Calculated properties

Task: estimate the HISS result for Y5LaN6 (space group C2/m).
Answer: calculated lowest direct bandgap 1.802 eV

Q: What does AM05 give for V6PtAl (space group Pm-3)?
A: The V/N is 13.4 A^3/atom.

Task: estimate the r2SCAN meta-GGA result for ordered AlSi0.25Ge0.75P (space group Cm) ((001) in-plane biaxial strain of -1%).
Answer: lattice constant a 19.24 Å, length of lattice vector b 3.863 Å, lattice parameter c 6.787 Å, density ρ 3.166 g/cm^3, average nearest-neighbor distance 2.361 Å and d_min(Al–first shell) 2.350 Å

Task: estimate the DFT (PBEsol) result for TiNi2Al (space group P63/mmc).
Answer: bulk resistivity at room temperature 24.1 μΩ·cm

Task: estimate the rVV10 result for ordered SnS0.5SeTe0.5 (space group P3m1).
Answer: formation energy per atom -0.26 eV per atom

Task: estimate the PET-MAD-S 1.6 (machine-learned potential) result for ordered CdCu2S1.5Se1.5 (space group P3m1).
Answer: polycrystalline shear modulus in the Voigt-Reuss-Hill approximation 13.54 GPa, isotropic Young's modulus in the Voigt–Reuss–Hill (VRH) scheme 38.08 GPa, elastic stiffness constant C11 79.94 GPa, elastic stiffness constant C12 59.54 GPa, elastic stiffness constant C13 56.17 GPa and elastic stiffness constant C33 113.5 GPa

Task: estimate the DFT (PBEsol) result for YCuIn3 (space group Fmm2).
Answer: D(E) averaged from about 0.4 eV below to about 0.4 eV above E_F 0.276 states/eV per atom and max. Γ phonon freq. (computed cell) 252.1 cm-1

Task: estimate the DFT (PBEsol) result for hexagonal MnCoGe (space group P63/mmc) ((10-10) in-plane biaxial strain of +2.4%).
Answer: D(E) averaged from about 0.2 eV below to about 0.2 eV above E_F 0.806 states/eV per atom, near-E_F spin polarization -9.71 %, largest local spin magnetic moment μ_spin 2.596 Bohr magnetons, ΔE vs. the undeformed cell 13.52 meV atom⁻¹ and average in-plane stress (σ_xx + σ_yy)/2 (tensile > 0) 7.023 GPa
In experiments on MnCoGe (hexagonal Ni2In-type, P63/mmc), the ordered moment is 2.4 μB (for Mn, NMR).

Task: estimate the PET-OMAD-S+D3(BJ) (machine-learned potential) result for beta-InSe (space group P63/mmc) (+1% uniaxial strain along [11-20]).
Answer: ΔE vs. the undeformed cell 0.389 meV atom⁻¹ and σ_uniaxial (tensile > 0) 0.477 GPa

Task: estimate the HSE06 hybrid DFT result for ordered Ge0.75Si0.25O2 (space group Immm) (same cell size and shape as Sn3SiO8).
Answer: calculated energy gap 1.58 eV

Q: What does PBEsol+D3(BJ) give for InGa5P6 (space group R3)?
A: The calculated energy gap is 1.26 eV.

Q: What does MACE-MPA-0 (machine-learned potential) give for Zr4AsC2S (space group P-6m2)?
A: The bulk modulus K is 157 GPa.

Task: estimate the evGW0@r2SCAN result for ordered Ga0.4Al0.6N (space group R3m) ((0001) in-plane biaxial strain of -1.2%).
Answer: calculated energy gap 4.35 eV
When Ga0.4Al0.6N (alloy, wurtzite, P63mc) is measured, the band gap is 4.72 eV (film, 295 K, optical transmission).

Q: What does DFT (PBEsol) give for Ta3Ge5As (space group C2)?
A: The D(E) averaged from about 0.2 eV below to about 0.2 eV above E_F is 0.329 states/eV per atom.

Q: What does r2SCAN meta-GGA give for Nb4CN3 (space group Amm2)?
A: The lattice constant a is 2.978 Å, the length of lattice vector b is 5.729 Å, the lattice parameter c is 10.31 Å, the density ρ is 8.031 g/cm^3 and the average nearest-neighbor distance is 2.229 Å.

Q: What does DFT (PBEsol) give for Rb2LiTeH (space group P4/mmm)?
A: The Debye temperature from elastic wave velocities is 167.2 K.